Computed values

| Crystal | Space group | Functional | Remark | Result | lab value |
|---|---|---|---|---|---|
| KCuO | Cmcm | HSE | - | calculated smallest valence-to-conduction band separation at the same k-point 2.56 eV; density 2.98 g/cm³; E_compound − E_competing phases 17 meV atom⁻¹ | KCuO (KAgO type, I-4m2): density 3.32 g/cm³ (X-ray density) |
| Mg3SnO2(PO4)2 | P21/c | HSE | - | calculated smallest valence-to-conduction band separation at the same k-point 5.72 eV; calculated band gap with SOC 5.62 eV | - |
| CaLaMgTaO6 | Pc | HSE | - | calculated smallest valence-to-conduction band separation at the same k-point 5.97 eV; calculated band gap with SOC 5.89 eV; density 6.47 g/cm³; E_compound − E_competing phases -16 meV atom⁻¹ | - |
| NaCa2YO4 | I41/amd | HSE | - | calculated smallest valence-to-conduction band separation at the same k-point 5.48 eV | - |
| MgZn2BeTe4 | I-42m | HSE | - | calculated smallest valence-to-conduction band separation at the same k-point 2.74 eV | - |
| Na2MgGeO4 | I-4 | HSE | - | calculated smallest valence-to-conduction band separation at the same k-point 5.34 eV; density 3.23 g/cm³; E_compound − E_competing phases 17 meV atom⁻¹ | - |
| AgCdGaTe3 | Cm | HSE06+D3 | - | calculated smallest valence-to-conduction band separation at the same k-point 0.84 eV; calculated band gap with SOC 0.69 eV; density 6.07 g/cm³; E_compound − E_competing phases 24 meV atom⁻¹ | - |
| SrTa2N4 | Pnma | HSE | - | calculated smallest valence-to-conduction band separation at the same k-point 1.82 eV; calculated band gap with SOC 1.80 eV | - |
| Gd3GeO5N | Cmc21 | HSE | - | calculated smallest valence-to-conduction band separation at the same k-point 4.11 eV; calculated band gap with SOC 4.10 eV | - |
| MgBe2(PO4)2 | C2/c | HSE | - | calculated smallest valence-to-conduction band separation at the same k-point 7.84 eV | - |
| Hf5O9S | P21/c | HSE | - | calculated smallest valence-to-conduction band separation at the same k-point 3.18 eV | - |
| ordered Hg0.75Cd0.25Se | Pmn21 | HSE | - | calculated smallest valence-to-conduction band separation at the same k-point 0.29 eV | - |
| MgGa2N2 | P63/mmc | HSE | - | calculated smallest valence-to-conduction band separation at the same k-point 2.81 eV | - |
| BaLa2O4 | Fd-3m | HSE | - | calculated smallest valence-to-conduction band separation at the same k-point 4.83 eV; calculated band gap with SOC 4.80 eV | - |
| Ca3LaAsSe3 | I-43m | HSE | - | calculated smallest valence-to-conduction band separation at the same k-point 1.79 eV; calculated band gap with SOC 1.68 eV | - |
| Ti3O3N2 | Cmcm | HSE | - | calculated smallest valence-to-conduction band separation at the same k-point 2.90 eV; density 4.03 g/cm³; E_compound − E_competing phases 13 meV atom⁻¹ | - |
| BiSc2O3F3 | P31m | r2SCAN+rVV10 | - | calculated smallest valence-to-conduction band separation at the same k-point 5.14 eV | - |
| AlF3 | Fd-3m | HSE | - | calculated smallest valence-to-conduction band separation at the same k-point 10.77 eV | AlF3 (R-3c): band gap 11.0 eV (approximate value) |
| RbK2PrV2O8 | C2/c | r²SCAN | 4f levels left out | calculated smallest valence-to-conduction band separation at the same k-point 3.92 eV | - |
| Mn2GeO6 | P-31m | HSE | - | calculated smallest valence-to-conduction band separation at the same k-point 3.03 eV | - |
| Ca3Ga2Hf2SiO12 | I41/acd | HSE | - | calculated smallest valence-to-conduction band separation at the same k-point 5.77 eV | - |
| La2O2Te | I4/mmm | r²SCAN | - | calculated smallest valence-to-conduction band separation at the same k-point 2.58 eV | - |
| BeGeN2 | Pmc21 | HSE | - | calculated smallest valence-to-conduction band separation at the same k-point 4.81 eV | band gap 4.9 eV (powder, diffuse reflectance) |
| Rb2ZnCl4 (rubidium zinc chloride) | Pnma | HSE | - | calculated smallest valence-to-conduction band separation at the same k-point 5.98 eV; calculated band gap with SOC 5.97 eV | - |